First-principles data

* CaCu4Pd in #216: HSE06 (remark: without LO-TO splitting) highest zone-center phonon frequency 269 cm⁻¹
* Sc3In2Al2N7 in R-3m, +2% biaxial strain in the (0001) plane: r2SCAN (remark: without LO-TO splitting) highest zone-center phonon frequency 685 cm⁻¹
* Pb4Se3S in Cm: r2SCAN (remark: without LO-TO splitting) highest zone-center phonon frequency 262 cm⁻¹
* C2Fe2La in #139, (001) plane strained biaxially by +3%: r2SCAN (remark: without LO-TO splitting) highest zone-center phonon frequency 581 cm⁻¹
* bismuth oxysulphide in #58, +0.5% strain applied along the [001] axis: HSE06 (remark: without LO-TO splitting) highest zone-center phonon frequency 563 cm⁻¹
* BiCaClO2 in #11: PBEsol (remark: without LO-TO splitting) highest zone-center phonon frequency 575 cm⁻¹
* CGe3 in #164: LDA (remark: without LO-TO splitting) highest zone-center phonon frequency 639 cm⁻¹
* HgNa2S4Si in #121, -4.5% strain applied along the [110] axis: HISS (remark: without LO-TO splitting) highest zone-center phonon frequency 572 cm⁻¹
* CaLiSn in #139: PBEsol (remark: without LO-TO splitting) highest zone-center phonon frequency 399 cm⁻¹
* rhombohedral dibismuth tritelluride in #166, +3% strain applied along the [11-20] axis: GFN1-xTB (tight binding) (remark: without LO-TO splitting) highest zone-center phonon frequency 173 cm⁻¹ [measured: unstrained Bi2Te3 (R-3m): highest zone-centre phonon = 132.1 cm⁻¹ (Raman)]
* rhombohedral elemental antimony in #166, (11-20) plane strained biaxially by +1%: vdW-DF3-opt2 (remark: without LO-TO splitting) highest zone-center phonon frequency 147 cm⁻¹ [measured: unstrained Sb (rhombohedral beta-phase (grey arsenic type), R-3m): highest zone-centre phonon = 149.2 cm⁻¹ (Raman spectroscopy)]
* MgCuAl in Imma, at 20 GPa: r2SCAN (remark: without LO-TO splitting) highest zone-center phonon frequency 565 cm⁻¹
* Cu4GeSe6Si in #8: PBEsol (remark: without LO-TO splitting) highest zone-center phonon frequency 402 cm⁻¹
* Ca4MgO5 in #87: r2SCAN (remark: without LO-TO splitting) highest zone-center phonon frequency 458 cm⁻¹
* B2GaN3 in #156: MACE-MPA-0 (machine-learned potential) (remark: without LO-TO splitting) highest zone-center phonon frequency 1112 cm⁻¹
* AgCa2Sb in #225: PBEsol (remark: without LO-TO splitting) highest zone-center phonon frequency 175 cm⁻¹
* AgCrNi2 in #123: MACE-MPA-0 (machine-learned potential) (remark: without LO-TO splitting) highest zone-center phonon frequency 259 cm⁻¹
* HfTiWN3 in I4mm: MACE-MPA-0 (machine-learned potential) (remark: without LO-TO splitting) highest zone-center phonon frequency 599 cm⁻¹
* Pd5PtV2 in #139: HSE03 (remark: not the ground state; without LO-TO splitting) highest zone-center phonon frequency 244 cm⁻¹
* AlMnTe in #216: PBEsol (remark: not the ground state; without LO-TO splitting) highest zone-center phonon frequency 179 cm⁻¹
* O5PTa in #129, P = 5 GPa: PBEsol (remark: without LO-TO splitting) highest zone-center phonon frequency 1190 cm⁻¹
* NbTi3Si4 in Pmm2: PBEsol (remark: without LO-TO splitting) highest zone-center phonon frequency 422 cm⁻¹
* RuSn2 in #140, (100) plane strained biaxially by -0.8%: PBEsol (remark: without LO-TO splitting) highest zone-center phonon frequency 242 cm⁻¹
* Al4AsSb3 in #38, P = 3 GPa: r2SCAN (remark: without LO-TO splitting) highest zone-center phonon frequency 371 cm⁻¹